First-principles data

crystal  space group  system  method  V/N [Å3/atom]  measured
La2NiSiS6  P4/mmm, No. 123  -  MACE-MPA-0 (machine-learned potential)  19.4  -
gamma-CuI  F-43m, No. 216  at 8 GPa  SCAN  24.0  CuI (F-43m) at ambient pressure: volume = 29.08 Å³/atom (diffraction)
intermetallic CrAl5  P6322, No. 182  -  MACE-MPA-0 (machine-learned potential)  14.7  -
CdHgAsBr  R3m  -1.2% uniaxial strain along [0001]  DFT-PBEsol  30.6  -
elpasolite Cs2LiYCl6  -  -  DFT-r2SCAN  28.9  volume = 28.82 Å³/atom (diffraction)
wurtzite InSb  P63mc, No. 186  -  PET-OMAD-S (machine-learned potential)  34.6  InSb (F-43m): volume = 33.85 Å³/atom (diffraction)
IrRu2  I4/mcm  -  PET-OMat-S (machine-learned potential)  15.2  -
WSeTe  P63mc, No. 186  -  PBE+D3(BJ)  21.9  -
TiSiO4  I-4, No. 82  -0.5% biaxial strain in the (110) plane  PET-OMat-S (machine-learned potential)  20.9  -
hexagonal diamond (C)  -  -  DFT-PBE  5.7  volume = 5.66 Å³/atom (diffraction)
Sc3PbC  Pm-3m  -  PW91  19.0  -
intermetallic Ta3Mo5  Pmmm, No. 47  -3% biaxial strain in the (010) plane  EAM (force field)  15.8  -
intermetallic Fe7CoNi6  P4/mmm, No. 123  +2.4% uniaxial strain along [001]  DFT-PBEsol  10.8  -
vanadium chromium oxide (V3CrO8)  Cmmm, No. 65  +1% biaxial strain in the (001) plane  MACE-MPA-0 (machine-learned potential)  10.3  -
intermetallic TiNbMo2  Imm2, No. 44  +0.8% biaxial strain in the (001) plane  PET-OMat-S (machine-learned potential)  16.6  -
M-YTaO4  -  -  MACE-MPA-0+D3(BJ) (machine-learned potential)  12.4  YTaO4 (P2/c): volume = 12.22 Å³/atom (diffraction)
zirconium titanium oxide (Zr3TiO8)  I-42m, No. 121  -1% biaxial strain in the (110) plane  SevenNet-l3i5 (machine-learned potential)  11.4  -
intermetallic YCu2Er  Fm-3m, No. 225  -  SevenNet-l3i5 (machine-learned potential)  20.6  -
Hg3S2Te  P3m1, No. 156  -  DFT-PBEsol  28.4  -
B2 CoAl  Pm-3m  at 6 GPa  DFT-PBEsol  10.9  -
strontium indium phosphide (SrIn2P2)  P63/mmc, No. 194  +3% uniaxial strain along [0001]  MACE-MPA-0 (machine-learned potential)  27.3  unstrained SrIn2P2 (P63/mmc): volume = 25.86 Å³/atom (90 K, diffraction)
Zn4GeSiO8  I-4, No. 82  -  DFT (LDA)  11.2  -
lead selenide (PbSe)  P63/mmc, No. 194  -  GFN1-xTB (tight binding)  26.2  PbSe (Fm-3m): volume = 28.45 Å³/atom (120 K, diffraction)
aluminum scandium indium nitride (Al2ScInN4)  P2/m, No. 10  +2.4% uniaxial strain along [001]  DFT-PBEsol  10.2  -
copper chromium oxide (CuCrO2)  C2/m, No. 12  -  DFT-PBEsol  10.5  CuCrO2 (R-3m): volume = 10.91 Å³/atom (diffraction)
intermetallic Ca3Hg2  P4/mbm, No. 127  -  AM05  27.8  -
intermetallic AuCu6  R-3m, No. 166  -0.5% uniaxial strain along [0001]  DFT-PBEsol  12.4  -
AlBNP  Cm, No. 8  -0.5% uniaxial strain along [001]  revPBE  12.3  -
barium zirconium lead oxide (Ba3ZrPb2O9)  P-3m1, No. 164  -  DFT-r2SCAN  15.4  -
β1-Cu3Al  -  -  DFT (LDA)  11.6  -
indium aluminum nitride (InAl2N3)  Cmc21, No. 36  -  PET-MAD-S 1.6 (machine-learned potential)  11.9  -
Co7GeSi  P3m1, No. 156  -  DFT-PBE  11.1  -